Calculated properties

- gaseous ZnFI, name: fluoroiodozinc: r²SCAN-D4//ωB97X-D3(BJ) (remark: not checked against measurements; probably a little low, as the bonds to iodine come out too short) electron affinity at the fixed neutral geometry 0.46 eV, vertical electron detachment energy of the anion 2.37 eV
- P21/c monoclinic phase of Hf₀.₅Zr₀.₅O₂ with Cd dopants at 3.12% of cation sites and charge-neutralizing O vacancies at 1.56% of sites, stress-free, Zr₁₆Hf₁₅CdO₆₃ SQS supercell, one configuration: DFT-PBEsol (remark: not checked against measurements) direction-averaged optical permittivity 5.10
- reaction Mo((CH3)3CN)2Cl2* + BH2* → Mo((CH3)3CN)2Cl* + BH2Cl* on Mo(110): harmonic transition-state theory on r²SCAN+rVV10//rev-vdW-DF2 (remark: the same calculation in rev-vdW-DF2 missed its lab check on barriers) lg(kf/s⁻¹) at 200 °C, site-normalised, unit coverages 1.3, lg(kf/s⁻¹) at 300 °C, site-normalised, unit coverages 3.2, lg(kf/s⁻¹) at 400 °C, site-normalised, unit coverages 4.5, log10(k_rev/s⁻¹) at 300 °C, per site at unit coverages 11.3
- the product complex of the gas-phase ligand exchange MoO2F2 + AlH(CH3)2 → MoH(O)2F + Al(CH3)2F, singlet: ωB97X-D3(BJ) Al-F internuclear distance for the bond formed in going from reactants to products 1.80 Å, Al-F Mayer bond order (bond formed by the reaction) 0.62
- tantalum nitride (space group P6̄m2), vacancy-assisted Co migration, N-substitutional, in a pair with V_N, rich limits at Δμi = 0 or zero vacancy formation energy, whichever is reached first, without other compounds: DFT (r2SCAN) (remark: this method missed its lab check; a lower path may be missing; diffusion in real samples may be far faster) diffusion activation energy at the equilibrium vacancy concentration under Ta-rich conditions 4.81 eV, diffusion activation energy at the equilibrium vacancy concentration under N-rich conditions 7.46 eV
- amorphous InGaZnO₄ quenched at 3 K/ps, Zn atom (bonded to 4 O; 2.75 Å from the defect) at interstitial H (charge +1; as a hydroxyl; nearest metals Ga at 2.5 Å, Zn at 2.7 Å, Zn at 2.7 Å, In at 2.8 Å and Zn at 2.8 Å): HSE06 on r²SCAN geometries (remark: such values missed their lab check; a learned potential made the glass) ⁶⁷Zn quadrupole coupling constant (C_Q) -19.4 MHz
- amorphous MoO3 with 4.1 OH per nm² (a model of molybdenum's native oxide), reaction O-[C3H9Si]* + Hf(NMe2)4 → O-Hf(NMe2)3* + [C3H9Si]NMe2 (Hf(NMe2)4 = tetrakis(dimethylamido)hafnium) at a full inhibitor layer of (dimethylamino)trimethylsilane (bound by SiMe3(NMe2) + H* → SiC3H9* + C2H7N; 2.7 per nm²), 1.46 nm² cell, gas at 10 Pa: transition-state theory on HSE06-D3(BJ)//r²SCAN+rVV10 (remark: not checked against measurements; a structure isn't fully relaxed; from a constrained structure, not a true saddle; one patch of a glass that a learned potential made; with estimated vibrations) log10 of the first-order rate constant for reaction of the adsorbed species, in s⁻¹, at 250 °C -12.9
- loss of one N(CH₃)₂ ligand from Al(N(CH₃)₂)3I* to form Al(N(CH₃)₂)2I* + N(CH₃)₂* on the Al-terminated Al₃Ti(110) facet: r²SCAN+rVV10//rev-vdW-DF2 (remark: this method puts whole depositions too far uphill) reaction energy at infinite separation of the adsorbed species -1.13 eV
- 211 MAX phase vanadium aluminum carbide: RPBE + Boltzmann transport (remark: the same calculation in r2SCAN missed its lab check) a-axis phonon-limited resistivity at 673 K 37.8 micro-ohm cm, electron-phonon resistivity at 673 K along [001] 136 micro-ohm cm, average electrical resistivity over crystal directions at 673 K, phonon scattering only 49.8 micro-ohm cm
- cubic zinc-blende Al₀.₆₇Sc₀.₃₃N with 8.33% of the cations substituted by Lu, stress-free, Al₂₈Sc₁₆Lu₄N₄₈ SQS supercell, one configuration: r²SCAN+rVV10 average effective coordination number of Al 4.0, average bond distance of Al to its bonded neighbors 1.919 Å, average effective coordination number of Sc 4.0, average bond distance of Sc to its bonded neighbors 2.079 Å, average effective coordination number of Lu 4.0, average bond distance of Lu to its bonded neighbors 2.150 Å
- As in place of one Ni atom 0.1 Å below the Ni/Si-terminated NiSi(010) surface, axes b < a < c, As relaxes off the site: r²SCAN+rVV10 on rescaled rev-vdW-DF2 geometries (remark: the same calculation in rev-vdW-DF2 missed its lab check on pure metals) formation energy of substitutional As on the Ni site relative to AsH₃(g) − 3/2 H₂(g) and ferromagnetic Ni(s) -0.51 eV, segregation energy ΔE_seg referenced to a like site 5.0 Å beneath the surface (negative values favour this site) -3.67 eV
- gaseous Al(CH2tBu)Cl2, name: dichloro(neopentyl)aluminium: ωB97M-V without VV10//ωB97X-D3(BJ) (remark: not checked against measurements) rotationally averaged electronic polarisability in the static limit 16.8 Å3
- hexagonal rhenium diboride, J ⟂ [112̄0] within the (0001) surface plane, single crystal, Fuchs-Sondheimer-type diffuse surfaces with p = 0: r²SCAN + a Boltzmann size-effect model (remark: not checked against measurements; its bulk resistivity comes from a calculation that missed its lab check) line resistivity at 295 K (5 nm CD, aspect ratio 1) 37.6 micro-ohm cm, line resistivity at 295 K (10 nm CD, aspect ratio 1) 26.0 micro-ohm cm, line resistivity at 295 K (20 nm CD, aspect ratio 1) 19.5 micro-ohm cm
- diamond-cubic germanium (space group Fd3̄m), Se–vacancy pair (v_Ge–Se_Ge), at the global minimum of its migration energy profile: DFT-PBEsol (remark: the same calculation in r2SCAN missed its lab check) relaxation volume (charge state -2, electron reservoir at the VBM) -15.1 Å3, Ω_rel for q = -2 with EF at the conduction-band minimum -29.3 Å3
- heavily Bi-doped Si₃Ge (P-4m2) with 2.08% substitution on the Si sublattice (7.5×10²⁰ cm⁻³), ordered alloy, periodic array of neutral dopants, site beside 2 Si and 2 Ge, at the undoped r2SCAN lattice, site symmetry mm2, no spin-orbit coupling: LAK on r²SCAN geometries (remark: the same calculation in HSE06 missed its lab check; another form is close in energy, and other methods may prefer it; the sampled k-points may miss some valleys) m*e,opt of the undoped host at matched carrier density with jellium compensation 0.456 mₑ, intraband plasma frequency of the pure host at equal electron doping with a homogeneous neutralizing background 1.51 eV
- isolated neutral Ga–W atom pair, lowest electronic state found, positive when W carries the partial positive charge: scalar-relativistic r²SCAN dipole moment function μ(R) at R = 2.4 Å 0.77 D
- reaction Al(CH3CH(CH2)CH3)2(N(CH3)2)* → Al(CH3CH(CH2)CH3)(N(CH3)2)* + CH3CH(CH2)CH3* on Al/Sc-terminated Al3Sc(111): rev-vdW-DF2 (remark: this method missed its lab check) barrier height from the adsorbed reactant to the transition state 0.52 eV, ETS − E(gas-phase reactant) -1.49 eV
- amorphous In-Ga-Zn oxide (In:Ga:Zn = 1:3:2), In atom (bonded to 5 O and 1 H; to 6 O without the defect; 1.81 Å from the defect) at interstitial H (charge -1; as H on metal; nearest metals Zn at 1.7 Å, In at 1.8 Å, Ga at 2.8 Å, In at 3.2 Å and Zn at 3.2 Å): DFT (r2SCAN) (remark: not checked against measurements; a learned potential made the glass; the structure isn't a minimum in HSE06; usually not the lowest form at this charge; without the cell's charged background, about 0.2 eV higher per unit of positive charge; with the core hole its sign may differ) initial-state chemical shift of the In 1s binding energy from its mean in the defect-free film -0.03 eV, initial-state In 1s core-level shift (CLS) from the same atom's binding energy in the pristine structure 0.57 eV
- solution-phase reaction HCl + Y(OH)₂(OY(OH)₂(H₂O))(H₂O) → YCl(OH)₂(H₂O) + Y(OH)₃(H₂O) (H2O solvent), solutes in molecular (undissociated) form, 1 M in pure water, implicit solvation only: DLPNO-CCSD(T)/CBS//B3LYP-D4 plus ωB97M-V/SMD solvation (remark: checked against only a few measurements) change in Gibbs energy on reaction at 25 °C -44.8 kJ mol⁻¹
- nickel monoaluminide(210) surface (space group Pm3̄m), outer planes as cut: Al/Ni/Al/Ni at depths of 0.0/0.6/1.3/1.9 Å: r²SCAN+rVV10//rev-vdW-DF2 (remark: not checked against measurements) work function Φ 4.42 eV [lab value: NiAl (CsCl structure (B2), Pm-3m): work function 4.81 eV ((110) face, photoemission low-energy cutoff)]
- Al(CH3CH(CH2)CH3)(Me-amd) adsorbed on Al/Co-terminated CoAl(110), Me-amd: N,N'-dimethylacetamidinate: rev-vdW-DF2 d(Al_ads–Co_surf), shortest 2.34 Å, shortest Al(adsorbate)–Al(surface) bond length 2.93 Å, d(N_ads–Co_surf), shortest 2.19 Å, longest Al–C bond in the adsorbed species 2.44 Å, longest C-C bond length in the adsorbate 1.53 Å, longest Al–N bond in the adsorbed species 2.02 Å
- CH₂CCHCH/PtSi(011), Si-terminated, axes b < a < c: r²SCAN+rVV10//rev-vdW-DF2 (remark: the same calculation in rev-vdW-DF2 missed its lab check) formation energy ΔEf with respect to gaseous CH₄ and H₂ 4.15 eV
- cubic indium phosphide (space group F4̄3m), Cu in an interstitial position (Cuᵢ), q = +1, defect density 1×10²⁰ cm⁻³, without phonon-carrier scattering: r²SCAN + T-matrix and Boltzmann transport (remark: this method missed its lab check on dopants that give free carriers; the defect's scattering is probably a little low; rough, as an atom is too loosely held to be harmonic) 300 K lattice thermal conductivity with phonon MFPs boundary-limited to 20 nm 3.90 W m-1 K-1, 300 K lattice thermal conductivity with phonon MFPs boundary-limited to 100 nm 8.43 W m-1 K-1, 300 K lattice thermal conductivity with phonon MFPs boundary-limited to 1000 nm 15.6 W m-1 K-1
- Cu₂O(100) model of the Cu native oxide, with 5.6 bridging OH sites per nm², reaction [C2H3O2]* + HfCl4 → Cl* + [C2H3O2]HfCl3* at a full inhibitor layer of acetic acid (bound by AcOH + OH* → C2H3O2* + H2O; 5.6 per nm²), lateral cell area 1.43 nm², under 10 Pa of gas: transition-state theory on r²SCAN+rVV10 (remark: not checked against measurements; from a constrained structure, not a true saddle; the top lies beyond the product, and no barrier on the way was located; with estimated vibrations) log10 A (s⁻¹), reaction from the adsorbed state, 250 °C 13.1